Simulation summary

PBE run on Mn2V2CP2 (space group P-62m, no. 189) finished: largest spin moment on one atom = 1.930 μB
PBE+U run on BaCoV3O10 (space group P-1, no. 2) finished: largest spin moment on one atom = 2.950 μB
LAK run on Pr2TiAlO6 (space group R-3, no. 148) finished: largest spin moment on one atom = 2.150 μB
PBE run on Fe4MnSi3 (space group Amm2, no. 38) finished: largest spin moment on one atom = 2.660 μB
HSE06 run on HfNbV2O8 (space group P2, no. 3), FM ordering finished: largest spin moment on one atom = 1.479 μB
PBEsol run on TiNbO4 (space group P-421m) finished: largest spin moment on one atom = 0.001 μB
r²SCAN run on Li3Co3AgO6 (space group P1) finished: largest spin moment on one atom = 1.730 μB
PBE+U run on EuIr4Al8 (space group I4/mmm, no. 139) finished: largest spin moment on one atom = 6.670 μB
PBEsol run on BaMnSb2 (space group I4/mmm), -1.5% uniaxial strain along [001] finished: largest spin moment on one atom = 3.605 μB, energy relative to the unstrained cell = 0.849 meV/atom, uniaxial stress, positive in tension = -0.652 GPa; vs lab value: BaMnSb2 (I4/mmm): ordered moment 3.95 μB (for Mn, at 4 K, by neutron diffraction, on a single crystal)
PBE+U run on Gd3Fe2AlGe2 (space group Cmcm, no. 63) finished: largest spin moment on one atom = 7.050 μB
PBE+D3(BJ) run on CeO (space group R3m, no. 160), at 6 GPa (remark: not the ground state) finished: largest spin moment on one atom = 0.617 μB
HSE06 run on VCrI6, 2D sheet finished: largest spin moment on one atom = 3.251 μB
r²SCAN run on LiErSe2 (space group R-3m, no. 166) finished: largest spin moment on one atom = 2.959 μB
PBE run on AuVMoC2 (space group Pnnm, no. 58) finished: largest spin moment on one atom = 0.090 μB
PBEsol run on LaSc2RuO6 (space group R3, no. 146), under +4.5% shear between [0001] and [1-100] finished: largest spin moment on one atom = 0.584 μB, energy relative to the unstrained cell = 3.433 meV/atom, shear stress = 2.047 GPa
r²SCAN run on RbMnHfF7 (space group Cmcm, no. 63) finished: largest spin moment on one atom = 4.650 μB
PBE run on TaW2ReSe8 (space group Pmm2, no. 25), under uniaxial strain of +1.6% in the [001] direction, other dimensions fixed (remark: doubtful) finished: largest spin moment on one atom = 0.000 μB
r²SCAN run on Fe3AsO7 (space group R3m, no. 160) finished: largest spin moment on one atom = 4.040 μB
HSE06 run on cubic CaRuO3 (space group Pm-3m) finished: largest spin moment on one atom = 1.112 μB
PBE run on La11MnNi3Ge6 (space group Cm, no. 8) finished: largest spin moment on one atom = 3.190 μB
PBEsol run on Rb2CrTlF6 (space group Fm-3m) finished: largest spin moment on one atom = 2.704 μB
PBE run on LaMnAl4 (space group Pmma, no. 51) finished: largest spin moment on one atom = 1.730 μB
r²SCAN run on Pb2CdV2O8 (space group P21/m, no. 11) finished: largest spin moment on one atom = 0.000 μB
LDA run on FeNiO2 (space group C2/m, no. 12), uniaxially strained by -1% along [010] finished: largest spin moment on one atom = 3.146 μB